1. rhombohedral Zn₂AsBr (R3m), +1.5% shear strain between [0001] and [1-100]: HSE06 calculated direct band gap 0.289 eV
2. orthorhombic Mn₂Fe₃ (Fmmm), -2.4% biaxial strain in the (001) plane: optB88-vdW electronic density of states near the Fermi level (within about 0.2 eV) 1.222 states/eV per atom, spin polarization around the Fermi energy 36.77 %, maximum local spin moment 2.004 Bohr magnetons
3. rutile-type tungsten dioxide: LDA E_f -2.31 eV per atom; vs lab value: WO2 (P21/c): formation enthalpy -563 kJ/mol (298 K)
4. cubic perovskite cesium magnesium fluoride: PBEsol E_f -3.21 eV per atom
5. Na2SnSe3 (P-1): PBEsol (remark: doubtful) reciprocal of the direction-averaged inverse hole effective mass 2.442 m0
6. trigonal IrRhNiAl₃ (P3m1): PBE (remark: doubtful: it includes the strain energy of another functional's geometry) E_f -0.84 eV per atom
7. wurtzite magnesium oxide, -3% biaxial strain in the (11-20) plane: MACE-MPA-0 (machine-learned potential) frequency of the lowest Γ-point optical mode (negative values denote imaginary frequencies) 181.5 cm^-1
8. trigonal MnFePdNi (P3m1): PBEsol in-plane ρ_0 × λ (⊥ c) 4.881 10⁻¹⁶ Ω m², ρ_0 × λ (∥ c) 10.60 10⁻¹⁶ Ω m²
9. hexagonal AgCu₂Al (P6̄m2): PBEsol E_f -0.03 eV per atom
10. hcp tin (P6₃/mmc), at 3 GPa: PBE relative change in volume ΔV/V_0 -5.566 %
11. monoclinic Al₇P₆As (Cm): PET-MAD-S 1.6 (machine-learned potential) (remark: without LO-TO splitting) highest Γ-point phonon frequency 443 cm^-1
12. tetragonal copper(I) sulfide (Cu₂S) (I4₁/amd): LDA electronic density of states near the Fermi level (within about 0.2 eV) 0.047 states/eV per atom
13. α-quartz silica (P3₁21), +2.25% biaxial strain in the (0001) plane, other dimensions held: PBEsol (remark: without LO-TO splitting) highest Γ-point phonon frequency 1149 cm^-1; vs lab value: unstrained SiO2 (P3221): highest zone-centre phonon 1157 cm⁻¹ (1.5 K, infrared reflectivity fit)
14. monoclinic In₃Na₅O₄ (P2): r2SCAN electronic density of states near the Fermi level (within about 0.4 eV) 0.112 states/eV per atom
15. monoclinic Au₃In₂Sn (C2/m): PBE (remark: doubtful: it includes the strain energy of another functional's geometry) E_f -0.05 eV per atom
16. rhombohedral Ni₂Cu₃Al₂ (R3m), -3% biaxial strain in the (0001) plane, other dimensions held: EAM (force field) (remark: doubtful: it relaxed to a cell whose proportions differ from the given one's by over 8%) strain energy E_s 12.86 meV/atom, average in-plane stress (tensile positive) -5.988 GPa